altaite (lead telluride), (001) surface, 12.9-Å-thick slab; DFT (PBE); electron affinity: 3.49 eV [experiment: PbTe (Fm-3m): electron affinity = 4.6 eV]
BeTiCTe (R3m), neutral point defect Vac_{Be}, 28-atom cell, μ_i = μ_i(pure element); RPBE (remark: doubtful: it includes the strain energy of another functional's geometry); E_f: -0.34 eV
In2GaP3 (I-4m2), (100) surface, 4.1 Å film; PBE+D3(BJ); ionization potential (IP): 5.38 eV
yttrium monobromide (P-3m1); rVV10; D(E) averaged from about 0.2 eV below to about 0.2 eV above E_F: 1.379 states/eV per atom; average Fermi velocity: 2.017 10⁵ m/s
ZnNiTe2 (P-3m1), (10-10) surface, 3.7-Å-thick slab; r2SCAN meta-GGA; D(E) averaged from about 0.2 eV below to about 0.2 eV above E_F: 0.414 states/eV per atom
ordered PdSe0.5S1.5 (Pc); PET-MAD-S 1.6 (machine-learned potential); average volume per atom: 20.7 Å³/atom
ScGaAl6N8 (P1); r2SCAN0; calculated band gap: 6.12 eV
Cd2HgSeTe2 (P3m1), (11-20) surface, 9.0-Å-thick slab; DFT (PBEsol); average nearest-neighbor distance: 2.687 Å; slab thickness between the outermost nuclei: 7.497 Å; shortest nearest-neighbor distance: 2.585 Å
MgHg2Te3 (I-4m2); SevenNet-l3i5 (machine-learned potential); average volume per atom: 36.3 Å³/atom
ordered In0.75Ga0.25P0.25As0.5Sb0.25 (Pm); DFT (PBEsol); calculated density: 5.396 g/cm³; average nearest-neighbor distance: 2.537 Å; length of lattice vector a: 7.395 Å; b: 4.281 Å; c-axis length: 7.401 Å; lattice parameter β (conventional cell): 109.7 °
Ge2Si7C (Cm), neutral point defect Vac_{Ge} (next to 2 Ge and 2 Si), 30-site supercell; DFT (PBEsol); D(E) averaged from about 0.4 eV below to about 0.4 eV above E_F: 0.110 states/eV per atom
boron phosphide (P63/mmc), ultrathin sheet, 1L; MS2; ionization potential (IP): 5.21 eV
Sc4InAl2N7 (Cm); DFT (PBE); average volume per atom: 10.9 Å³/atom
fcc cobalt, (001) surface, 6.9-Å-thick slab; DFT (PBEsol); average nearest-neighbor distance: 2.397 Å; slab thickness between the outermost nuclei: 5.082 Å; shortest nearest-neighbor distance: 2.397 Å
ordered Zr0.5Ti0.5Si (Pmn21), (010) surface, 20.3-Å-thick slab; DFT (PBE); workfunction: 2.62 eV
ordered Hf0.5Ti0.5O2 (Pmma), (100) surface, 3.9-Å-thick slab; WC; electron affinity: 4.49 eV
ScInAl2N4 (Imma), (110) surface, 4.3 Å film; DFT (PBEsol); average nearest-neighbor distance: 2.064 Å; slab thickness between the outermost nuclei: 2.383 Å; shortest nearest-neighbor distance: 2.000 Å
trigonal magnesium antimonide, neutral point defect Mg_{i}, -1.5% biaxial strain in the (0001) plane, 45-atom supercell; DFT (PBEsol); largest displacement of a host atom: 0.170 Å
LaYAlGaO6 (R3), point defect Cd_{Al}, sublattice concentration 1/4; r2SCAN meta-GGA; calculated largest spacing between adjacent energy levels near the Fermi level: 4.356 eV; calculated HOMO-LUMO gap: 0.000 eV
Sc2InGaAl2N6 (Amm2); r2SCAN meta-GGA (remark: doubtful: it includes the strain energy of another functional's geometry); ScInAlN3–ScGaAlN3 mixing energy (I4mm endmembers as reference): 16.83 meV per atom
ε-dititanium nitride, (001) surface, 6.1-Å-thick slab; RPBE; calculated band gap: 0.00 eV
layered hexagonal AlN (P63/mmc), (11-20) surface, 5.0 Å film; HSE06 hybrid DFT; calculated minimum direct band gap: 3.045 eV [experiment: AlN (F-43m): smallest direct gap = 5.93 eV (film, spectroscopic ellipsometry)]
TiCrSe2 (P-3m1), (11-20) surface, 5.4-Å-thick slab; DFT (PBEsol); surface formation energy: 0.86 J m-2
CsKGeF6 (P3m1); PET-MAD-S 1.6+D3(BJ) (machine-learned potential); shear modulus (VRH average): 12.75 GPa; E_Hill: 31.04 GPa; ω_max(Γ) of the simulation cell: 595.2 cm⁻¹; ν_VRH: 0.217; polycrystalline P-wave velocity: 2.949 km s⁻¹; shear sound speed (polycrystalline): 1.773 km s⁻¹